formula & space group & case & theory & remark & result & expt. \\
\hline
rhombohedral Ag$_{3}$SBr & R3, #146 & - & DFT-PBEsol & doubtful & one-third of the trace of the high-frequency dielectric tensor 8.592; long-wavelength refractive index n$_{∞}$ averaged over polarisation directions 2.931 & - \\
BaSrZrPbO6 & F-43m & - & HSE06@PBE & - & calculated lowest direct band-gap energy E$_{dir}$ 4.321 eV & - \\
tetragonal NbTiPb$_{2}$O$_{6}$ & P4/mmm, #123 & - & DFT-PBE & - & electronic density of states near the Fermi level (within about 0.2 eV) 0.254 states/eV per atom; spin polarization near the Fermi level 2.80 %; maximum local spin moment 0.076 Bohr magnetons & - \\
trigonal Sn$_{2}$ZnNi & P-3m1, #164 & -0.5% isotropic strain within the (11-20) plane & DFT-PBEsol & - & a-axis lattice constant 4.153 Å; lattice parameter c 4.953 Å; mass density 8.073 g cm⁻³; mean nearest-neighbour distance 2.546 Å; shortest Zn–neighbor distance in the first coordination shell 2.477 Å; longest Zn–X distance (X = first-shell neighbor) 2.803 Å & - \\
Janus SnSSe & P3m1, #156 & - & PBE+D3(BJ) & - & calculated lowest direct band-gap energy E$_{dir}$ 1.240 eV & - \\
tetragonal PtS & - & +1.5% isotropic strain within the (100) plane & DFT-PBEsol & - & lowest zone-centre optic mode frequency (negative when imaginary) 104.8 cm-1 & - \\
CaInNH2 & P-6m2 & - & rev-vdW-DF2 & - & calculated band-gap energy 0.53 eV & - \\
cubic CsPbBr3 & Pm-3m & -1.5% uniaxial strain along [110] & DFT-r2SCAN & - & atomic volume 41.6 Å3/atom & unstrained CsPbBr3 (Pm-3m): volume 40.45 Å³/atom (diffraction) \\
ilmenite TiMgO$_{3}$ & - & - & DFT-PBE & - & elastic stiffness constant C$_{33}$ 255.0 GPa; elastic stiffness constant C$_{44}$ 73.03 GPa; VRH Poisson's ratio 0.277; polycrystalline longitudinal elastic wave velocity v$_{l}$ 8.472 km/s; transverse elastic wave velocity in the polycrystal 4.704 km/s; Debye temperature from elastic constants 711.8 K & longitudinal speed of sound 8.38 km/s (ilmenite structure, polycrystal), transverse speed of sound 4.49 km/s (ilmenite structure, polycrystal), Debye temperature 687 K (from elastic constants, from the density and sound velocities measured by Liebermann) \\
trigonal AlGa$_{2}$N$_{3}$ & P3m1, #156 & uniaxial strain ε = +1.6% along [0001] & PBE0@PBE & - & calculated band-gap energy 4.15 eV & AlGa2N3 (alloy, P63mc): band gap 4.09 eV (film, photoluminescence peak) \\
alpha-CsPbI3 & Pm-3m & - & LDA (VWN) & - & harmonic average of the effective mass of holes over crystal directions 0.135 m0 & - \\
SrAl2SnO6 & P-3m1 & - & DFT (LDA) & doubtful & harmonic average of the effective mass of holes over crystal directions 3.930 m0 & - \\
orthorhombic InAgCoCe$_{2}$ & Pmc2$_{1}$, #26 & - & DFT-PBE & - & calculated band-gap energy 0.00 eV & - \\
orthorhombic TaBa$_{2}$ScO$_{6}$ & Pmm2, #25 & - & PW91 & - & atomic volume 14.3 Å3/atom & - \\
hexagonal AlMn$_{2}$As$_{3}$ & P-6m2, #187 & at p = 9 GPa & DFT-PBE & - & electronic density of states near the Fermi level (within about 0.2 eV) 0.640 states/eV per atom & - \\
monoclinic AlInSb$_{2}$ & Cm, #8 & uniaxial strain ε = -2% along [001] & DFT-PBEsol & - & strain-induced change in total energy 2.168 meV per atom; stress along the uniaxial loading direction (positive for tension) -1.068 GPa & - \\
tetragonal ReCrO$_{6}$ & P4/mbm, #127 & with the lattice vectors of CrMoO$_{6}$ & DFT-r2SCAN & - & calculated band-gap energy 0.00 eV & - \\
CuAu-ordered GaInSb$_{2}$ & - & uniaxial strain ε = +1.2% along [100] & MACE-MPA-0 (machine-learned potential) & - & strain-induced change in total energy 0.808 meV per atom; stress along the uniaxial loading direction (positive for tension) 0.659 GPa & - \\
orthorhombic ZrSnGe$_{2}$O$_{8}$ & Pmm2, #25 & - & PBE+D3(BJ) & - & E$_{form}$ -1.93 eV/atom & - \\
Si2GeO6 & C222 & -1% biaxial strain in the (100) plane & PBE+D3(BJ) & doubtful & harmonic average of the effective mass of holes over crystal directions 2.774 m0 & - \\
Au & Fm-3m & - & RPBE & - & elastic stiffness constant C$_{44}$ 32.83 GPa; VRH Poisson's ratio 0.421; polycrystalline longitudinal elastic wave velocity v$_{l}$ 2.895 km/s; transverse elastic wave velocity in the polycrystal 1.072 km/s; Debye temperature from elastic constants 136.2 K & C44 42 GPa (fcc, 298 K), Poisson's ratio 0.42 (fcc, as drawn), longitudinal speed of sound 3200 m/s (298 K, approximate typical value), transverse speed of sound 1.2 km/s (approximate), Debye temperature 165 K (compiled low-temperature limit) \\
tetragonal MgHg$_{2}$S$_{2}$Se & I-4m2, #119 & - & PET-OMAD-S (machine-learned potential) & - & G$_{VRH}$ 15.26 GPa; Hill Young's modulus E$_{H}$ 41.88 GPa; elastic stiffness constant C$_{11}$ 81.99 GPa; elastic stiffness constant C$_{12}$ 35.84 GPa; elastic stiffness constant C$_{13}$ 48.97 GPa; elastic stiffness constant C$_{33}$ 60.35 GPa & - \\
GeSb$_{2}$Te$_{4}$ & - & two-dimensional structure & DFT (LDA) & - & electron affinity (EA) 4.38 eV & - \\
tetragonal Gd$_{2}$O$_{2}$Se & I4/mmm, #139 & - & WC & - & maximum local spin moment 6.879 Bohr magnetons & - \\